BrCCa2IN2 (#8) | LAK | calculated E_gap: 4.39 eV
alpha-SeSn (#62) | evGW@r2SCAN | calculated E_gap: 1.04 eV [experiment: band gap = 0.9 eV (orthorhombic GeS type)]